- SrCaFeN2 in C2/m, -2.25% uniaxial strain along [100], other dimensions held: MS2 calculated Eg (direct) 1.221 eV
- tetragonal MgNa2H4 in I4/mmm: optB86b-vdW calculated Eg (direct) 4.112 eV
- monoclinic Cu3Au2YO6 in C2/m: r²SCAN calculated Eg (direct) 0.784 eV
- N-Nb2O5 in C2/m: HISS calculated Eg (direct) 4.273 eV; vs observed: Nb2O5 (orthorhombic T-phase, Pbam): band gap 3.42 eV (powder, UV-vis spectroscopy)
- CsRbLa2O4 in P-6m2, -1% uniaxial strain along [1-100]: DD-RSH-CAM calculated Eg (direct) 5.668 eV, median of the energy distribution of optical transitions 11.53 eV
- trigonal CrW2Se4Te2 in P3m1, pressure: 8 GPa: BEEF-vdW calculated Eg (direct) 0.781 eV
- triclinic Cu3Na3Sb2Se2S6 in P1: optB88-vdW calculated Eg (direct) 0.445 eV
- trigonal ZnLiNaS2 in P3m1, biaxially strained by -0.75% in the (0001) plane: TASK calculated Eg (direct) 3.600 eV; vs observed: unstrained ZnLiNaS2 (alloy, P-3m1): band gap 3.41 eV (UV-Vis transmission)
- rock-salt CdS in Fm-3m: r2SCAN0 calculated Eg (direct) 4.057 eV; vs observed: CdS (P63mc): band gap 2.4 eV (295 K)
- tetragonal SnPb4S3Se2 in I4/mmm, [110] axis strained uniaxially by -1%: HSE calculated Eg (direct) 0.446 eV, strain energy per atom 1.214 meV/atom, longitudinal stress in uniaxial tension (+) or compression (−) -1.394 GPa
- AuInSnTe4 in I-4, on the lattice of AgInSnTe4: evGW0@r2SCAN calculated Eg (direct) 0.904 eV
- hexagonal ordered Ga0.5Al0.5Se in P-6m2, lattice parameters set to GaAlTe2 values: B1WC calculated Eg (direct) 1.022 eV
- SnO in Pmn21, -1% biaxial strain in the (100) plane: rev-vdW-DF2 calculated Eg (direct) 2.018 eV; vs observed: unstrained SnO (P4/nmm): smallest direct gap 2.27 eV
- orthorhombic AlGa3In2As6 in C222, biaxially strained by -1.5% in the (001) plane: Hartree-Fock calculated Eg (direct) 6.875 eV
- Ga4Al3P4As3 in Imm2: HSE calculated Eg (direct) 1.834 eV, reciprocal of the direction-averaged inverse hole effective mass 0.284 m_e
- cubic Y4PbCaO8 in F-43m: r²SCAN calculated Eg (direct) 3.529 eV